DFT results

[AM05] anatase hafnium oxide (I4₁/amd, tetragonal): cell volume per atom = 14.0 A^3/atom; vs lab value: HfO2 (P21/c): volume 11.53 Å³/atom (diffraction)
[RPBE] GaAlSb₂ (P3m1, trigonal): cell volume per atom = 30.9 A^3/atom
[r2SCAN+D3(BJ)] SiGe₃C₄ (P4̄3m, cubic), ε_[001] = -1%, uniaxial: cell volume per atom = 11.3 A^3/atom
[PET-OMAD-S+D3(BJ) (machine-learned potential)] In3GaTe2Se2 (P3m1): cell volume per atom = 28.9 A^3/atom
[PET-OMAD-S (machine-learned potential)] tetragonal lithium metaborate, ε_[001] = -1%, uniaxial: cell volume per atom = 7.1 A^3/atom; vs lab value: unstrained LiBO2 (P21/c): volume 9.26 Å³/atom (diffraction)
[PET-OMat-S (machine-learned potential)] Ga₆N₅P (P3m1, trigonal): cell volume per atom = 13.0 A^3/atom
[PBE+U] SrEu₂Au₂ (R3̄, rhombohedral): cell volume per atom = 32.8 A^3/atom
[DFT (r2SCAN)] WZr₃Si₂Ge₂ (Pm, monoclinic): cell volume per atom = 17.2 A^3/atom
[DFT (PBE)] CoPtAl₂ (P4/mmm, tetragonal), (001) biaxial strain, ε = +1%: cell volume per atom = 13.4 A^3/atom
[DFT (PBE)] Ba₂Mn₅C₄ (Fmm2, orthorhombic): cell volume per atom = 13.0 A^3/atom
[DFT (PBEsol)] Sr (Im-3m): cell volume per atom = 51.1 A^3/atom; vs lab value: Sr (Fm-3m): volume 56.32 Å³/atom (diffraction)
[PET-MAD-S 1.6+D3(BJ) (machine-learned potential)] K2ClBr (P4/mmm), at 3 GPa: cell volume per atom = 28.9 A^3/atom
[optB88-vdW] wurtzite CdSe (P63mc), +3% uniaxial strain along [0001]: cell volume per atom = 30.0 A^3/atom; vs lab value: unstrained CdSe (P63mc): volume 28.05 Å³/atom (diffraction)
[r2SCAN+D3(BJ)-ATM] AlB₃N₄ (Imm2, orthorhombic): cell volume per atom = 10.4 A^3/atom
[DFT (PBEsol)] CdSbS₂Br (C2/m, monoclinic), ε_[100] = +3%, uniaxial: cell volume per atom = 24.2 A^3/atom; vs lab value: unstrained CdSbS2Br (C2/m): volume 24.56 Å³/atom (293 K, diffraction)
[optB88-vdW] Sc₃V₃Bi₂ (Amm2, orthorhombic), 0.5 GPa (remark: doubtful): cell volume per atom = 20.1 A^3/atom
[PET-MAD-S 1.6 (machine-learned potential)] B1 potassium fluoride, 12 GPa: cell volume per atom = 15.3 A^3/atom; vs lab value: KF (Fm-3m) at ambient pressure: volume 19.11 Å³/atom (diffraction)
[PBE+U] Ba2Mn3Pd7O14 (C2/m): cell volume per atom = 14.0 A^3/atom
[PBEsol+D3] Rb₄HCl₃ (P4/mmm, tetragonal), (100) biaxial strain, ε = -1%: cell volume per atom = 33.3 A^3/atom
[DFT (PBE)] hexagonal cesium magnesium chloride (P6₃/mmc, hexagonal): cell volume per atom = 30.1 A^3/atom
[EAM (force field)] L12 Ni₃Fe (Pm3̄m, cubic), (110) biaxial strain, ε = +2.4%: cell volume per atom = 10.8 A^3/atom; vs lab value: unstrained Ni3Fe (Pm-3m): volume 11.14 Å³/atom (diffraction)
[SevenNet-0+D3(BJ) (machine-learned potential)] Ga4AsSb3 (Amm2), -1% uniaxial strain along [010]: cell volume per atom = 27.1 A^3/atom
[DFT (PBE)] TiSi₂O₆ (C222, orthorhombic), 12 GPa: cell volume per atom = 14.4 A^3/atom
[PET-MAD-S 1.6 (machine-learned potential)] spinel zinc indate (Fd3̄m, cubic), ε_[001] = +1.2%, uniaxial: cell volume per atom = 12.7 A^3/atom